Formula & Space group & System & measured & Theory & Remark & Result \\
\hline
wurtzite-stannite SnHgAg$_2$Se$_4$ & - & - & density 6.523 g/cm³ (orthorhombic, calculated from X-ray data) & DFT-PBEsol & - & ρ 6.47 g/cm³; energy above the lowest-energy combination of other phases 14 meV/atom; N(E$_F$) 0.01 per eV per atom \\
RuSi$_{15}$N$_{32}$ & No. 148 & - & - & DFT-r2SCAN & - & cell volume per atom 7.5 Å³ per atom \\
Nb$_7$BaO$_9$ & No. 123 & - & - & DFT-r2SCAN & - & bulk modulus 216 GPa \\
TaPd6In & P4/mmm & - & - & DFT-r2SCAN & - & cell volume per atom 15.7 Å³ per atom \\
Nb$_3$TaLi$_4$O$_{12}$ & No. 146 & tin replacing tantalum (Sn$_{\mathrm{Ta}}$) & - & the study of a defect (r2SCAN, along one configuration coordinate) & - & full width at half-maximum (FWHM) of the defect-related PL band at 300 K 0.71 eV; Huang-Rhys factor of the defect 23.8 \\
Gd2ZrO5 & P21/c & - & - & DFT-HSE06 & the magnetic order is undecided & maximum on-site magnetic moment 6.85 μ_B; net magnetization 0.00 T; E(lowest non-FM order) − E(FM) -1 meV per magnetic atom \\
Al2GeSe & P-4m2 & (112) surface & - & r2SCAN+rVV10 & - & ionisation energy I at the semilocal level 5.13 eV; CBM depth below vacuum (semi-local functional) 4.24 eV \\
AlPd$_6$Nb & No. 123 & - & - & DFT-r2SCAN & - & shear modulus 63 GPa; E 170 GPa \\
AgDyTe$_2$ & No. 113 & - & - & HSE06 with spin-orbit coupling where it matters, averaged at 300 K, over all directions & without spin-orbit coupling & direction-averaged hole mass from HSE06 0.41 m₀ \\
Bi$_5$Sr$_8$I & No. 82 & neutral strontium vacancy defect (Vac$_{\mathrm{Sr}}$) & - & r2SCAN+rVV10 & - & change in net magnetic moment per vacancy 0.00 μ_B \\
CuBa$_2$O$_3$ & No. 71 & - & - & DFT-r2SCAN & - & cell volume per atom 17.0 Å³ per atom \\
Ga$_4$HgAs$_4$S & No. 160 & - & - & DFT-HSE06 & - & computed band-gap energy 1.03 eV \\
AlAgV & No. 129 & - & - & DFT-r2SCAN & - & cell volume per atom 15.1 Å³ per atom \\
FeSi-type RuSi & No. 198 & start: r²SCAN & band gap 0.26 eV (electrical transport) & G₀W₀@r2SCAN & - & minimum direct G0W0 band gap (r2SCAN starting point) 0.56 eV; smallest vertical gap minus band gap by single-shot GW on r2SCAN orbitals 0.12 eV \\
Rh$_5$Sr$_8$ & No. 221 & - & - & DFT-r2SCAN & - & ΔE$_f$ -0.10 eV/atom \\
BiLuO$_4$ & No. 90 & - & - & B3LYP & - & net magnetic moment μ 0.00 μ_B/atom \\
Ir$_2$Zr$_4$N & No. 227 & (100) face & - & DFT-r2SCAN & - & γ$_{surf}$ 2.16 J/m2 \\
AlCaNaSi$_2$O$_7$ & No. 35 & - & - & DFT-r2SCAN & - & bulk modulus 90 GPa \\
KCuTe2 & P21/c & - & - & r2SCAN+rVV10 & - & bulk modulus 23 GPa \\
ZnBeSi$_2$As$_4$ & No. 82 & - & - & DFT-r2SCAN & - & net magnetic moment μ 0.00 μ_B/atom \\
PdTl & P63/mmc & - & - & DFT-r2SCAN & - & ΔE$_f$ -0.21 eV/atom \\
Cu$_4$Mg$_8$Y & No. 139 & - & - & r2SCAN+rVV10 & - & cell volume per atom 18.2 Å³ per atom \\
InY$_7$O$_{12}$ & No. 1 & no spin & - & DFT-r2SCAN & - & ΔE$_f$ -3.57 eV/atom \\
Zr$_2$Sc$_3$Sb$_3$ & No. 193 & (11$\bar{2}$2) face & - & DFT-r2SCAN & - & γ$_{surf}$ 1.24 J/m2 \\